Hf2O6PbSr (Imm2)
functional: DFT (r2SCAN)
formation energy per atom: -3.30 eV atom⁻¹

ordered PtS1.5Te0.5 (C2/m)
functional: PET-OMAD-S (machine-learned potential)
remark: doubtful: it includes the strain energy of another functional's geometry
formation energy per atom: -0.38 eV atom⁻¹

B1 scandium monophosphide
functional: DFT (PBEsol)
formation energy per atom: -1.56 eV atom⁻¹
experimental value: formation enthalpy = -343 kJ/mol (298 K, Knudsen effusion at 1767-2209 K)

Mn2MoN (P-6m2)
functional: hybrid DFT (HSE06)
remark: doubtful: it includes the strain energy of another functional's geometry
formation energy per atom: 0.62 eV atom⁻¹

ordered CdSe0.125Te0.875 (Fmm2)
functional: vdW-DF2
remark: doubtful: it includes the strain energy of another functional's geometry
formation energy per atom: -0.42 eV atom⁻¹

Pt4Fe4Ga (I4/mmm)
functional: MACE-MPA-0 (machine-learned potential)
formation energy per atom: -0.25 eV atom⁻¹

Li3Cu7 (C2/m)
functional: PET-MAD-S 1.6 (machine-learned potential)
formation energy per atom: -0.02 eV atom⁻¹

PdSr5 (P4/mmm)
functional: DFT (r2SCAN)
formation energy per atom: -0.17 eV atom⁻¹

Al9Mn2Sr (P6/mmm)
functional: PET-OMat-S (machine-learned potential)
remark: doubtful: it relaxed to a cell whose proportions differ from the given one's by over 8%
formation energy per atom: -0.23 eV atom⁻¹

AlPd3 (Fm-3m)
functional: DFT (r2SCAN)
formation energy per atom: -0.59 eV atom⁻¹

RbAgF6 (R-3m)
functional: DFT (r2SCAN)
formation energy per atom: -1.51 eV atom⁻¹

NbO7Y3 (Pnma)
functional: DFT (LDA)
remark: doubtful: it includes the strain energy of another functional's geometry
formation energy per atom: -3.70 eV atom⁻¹